First-principles data

| formula | symmetry | case | theory | V/N [Å3/atom] | measured |
|---|---|---|---|---|---|
| CdVO2Se | P4/mmm | - | PET-OMat-S (machine-learned potential) | 16 | - |
| FeB | #62 | -0.5% biaxial strain in the (001) plane | GGA-PBEsol | 8 | unstrained FeB (Pnma): volume 8.23 Å³/atom (300 K, diffraction) |
| MnFe2Ni9 | Cmmm | -0.5% biaxial strain in the (001) plane | GGA-PBEsol | 11 | - |
| ScAuTi2O6 | I-42m | - | r²SCAN | 11 | - |
| YAg₂GaH₈ | #82 | - | PET-MAD-S 1.6 (machine-learned potential) | 11 | - |
| Ba₂CuTeSe₆ | #87 | at 0.5 GPa | GGA-PBEsol | 27 | - |
| cubic Ba₂BiSbO₆ | - | -1.2% biaxial strain in the (001) plane | GGA-PBE | 16 | unstrained Ba2BiSbO6 (Fm-3m): volume 15.79 Å³/atom (diffraction) |
| NaLiSe2 | P63/mmc | - | PET-OMat-S (machine-learned potential) | 23 | - |
| CrReO₆ | #123 | at 10 GPa | r²SCAN | 12 | - |
| RuSi₂ | #225 | - | r2SCAN+rVV10 | 15 | - |
| α-quartz SiO₂ | #152 | -2% uniaxial strain along [0001] | BKS (force field) | 13 | unstrained SiO2 (P3221): volume 12.56 Å³/atom (diffraction) |
| In6As3SbP2 | P31m | -1% uniaxial strain along [0001] | PET-OMAD-S+D3(BJ) (machine-learned potential) | 27 | - |